Computed values

Within DFT-PBEsol, MnNi6 (space group R-3m) is found to have an electronic density of states near the Fermi level (within about 0.2 eV) of 1.683 states/eV per atom, a spin polarization around the Fermi energy of -48.99 % and a largest single-site spin moment (m_max) of 0.617 μ_B. Ni2Au (space group P-3m1) (on the lattice of Rh2Au) was studied in rSCAN (remark: doubtful), where its magnetic moment equals 0.49 μB/atom. CrRh4NiAl2 (space group P4/mmm) (using the CrRh4NiGa2 cell parameters) was studied in TASK, where its electronic density of states near the Fermi level (within about 0.2 eV) equals 1.009 states/eV per atom, its spin polarization around the Fermi energy equals -5.57 % and its largest single-site spin moment (m_max) equals 3.278 μ_B. Cs3AlF6 (space group I4/mmm) was studied in DFT-r2SCAN, where its formation energy from the elements equals -3.38 eV atom⁻¹. Within rVV10, C18H12N4 (space group P-1) (at a pressure of 1 GPa) is found to have a mean atomic volume of 9.8 A^3/atom. In experiments on C18H12N4 (P-1) at ambient pressure, the volume is 11.19 Å³/atom (295 K, diffraction). C4H7BrINTe2 (space group Cc) was studied in LAK (remark: doubtful: it includes the strain energy of another functional's geometry), where its formation energy from the elements equals -0.11 eV atom⁻¹. NbFeSb (space group P63mc) was studied in SevenNet-0 (machine-learned potential), where its modulus of rigidity (Hill average) equals 35.74 GPa, its E_VRH equals 99.26 GPa, its C11 equals 202.9 GPa, its C12 equals 146.3 GPa, its C13 equals 112.7 GPa and its C33 equals 195.6 GPa. Within SevenNet-0 (machine-learned potential), Ni9ZnBi2 (space group P4/mmm) (using the Ni9ZnSb2 cell parameters) is found to have a modulus of rigidity (Hill average) of 65.12 GPa, an E_VRH of 175.5 GPa, a C11 of 265.8 GPa, a C12 of 157.8 GPa, a C13 of 156.7 GPa and a C33 of 255.0 GPa. Cs2YScS4 (space group P-3m1) was studied in DFT-HSE06, where its bulk modulus equals 46 GPa. V5IrSi2 (space group P-4m2) was studied in RPA@r2SCAN, where its formation energy from the elements equals -0.56 eV atom⁻¹. Within DFT-HSE06, MgCd2Sc6Pb3 (space group C2/m) is found to have an electronic density of states near the Fermi level (within about 0.4 eV) of 0.723 states/eV per atom. Within DFT-r2SCAN, Sr3PtAl2InPb2 (space group Amm2) is found to have a density of 7.153 g/cm3, an average nearest-neighbor distance of 2.981 Å, a length of lattice vector a of 4.632 Å, a unit-cell edge length b of 13.27 Å, a c of 7.861 Å and an average Pb-site bond length (9 nearest neighbors) of 3.259 Å. Within rVV10, CO2 (space group P42/mnm) (at a pressure of 1 GPa) (remark: without LO-TO splitting) is found to have an ω_max(Γ) of 2276 cm^-1. In the lab, CO2 (alpha-CO2 (cubic), Pa-3) shows a highest zone-centre phonon of 2344 cm⁻¹ (film, 65 K, infrared transmission spectroscopy). Within HSE06+D3, SO2Cl2 (space group Fdd2) (at a pressure of 1 GPa) is found to have an average electron effective mass of 1.59 m_e. Ga6P2AsSb3 (space group P3m1) was studied in DFT-HSE06, where its calculated energy gap equals 0.00 eV. Mn2FeSn3 (space group Cmmm) was studied in DFT-HSE06, where its calculated energy gap equals 0.00 eV. Li2MgCl4 (space group Cmmm) was studied in DFT-HSE06, where its average electron effective mass equals 0.40 m_e. Within BEEF-vdW, RuO4 (space group C2/c) (+2% biaxial strain in the (001) plane, other dimensions held) is found to have a calculated direct gap Eg,dir of 2.554 eV. CuMoO4 (space group Cmcm) was studied in DFT-HSE06, where its magnetic moment equals 0.17 μB/atom. Within DFT-r2SCAN, BaSrIrMg (space group R3m) ((0001) biaxial strain, ε∥ = +2.4%, ε⊥ = 0) is found to have a calculated energy gap of 0.00 eV. ordered Hg0.25Cd0.75S0.875Se0.125 (space group P3m1) (using the Pb2Cd6S7Se cell parameters) was studied in DFT-PBEsol, where its absorption edge at α = 10 μm⁻¹ equals 2.126 eV, its R(589 nm) equals 23.92 %, its refractive index at 589 nm equals 2.830, its extinction coefficient k at 589 nm equals 0.458, its refractive index at 193 nm equals 2.103 and its extinction coefficient k at 193 nm equals 1.983. ordered ZrSi1.5Ge0.5 (space group Amm2) was studied in DFT-PBEsol, where its formation energy from the elements equals -0.73 eV atom⁻¹. NiAg (space group Pmma) ((100)-layered antiferromagnetic order) was studied in TM, where its electronic density of states near the Fermi level (within about 0.4 eV) equals 1.627 states/eV per atom and its largest single-site spin moment (m_max) equals 0.000 μ_B. Within DFT-HSE06, MoPtGe (space group Pnma) is found to have a mean atomic volume of 15.0 A^3/atom.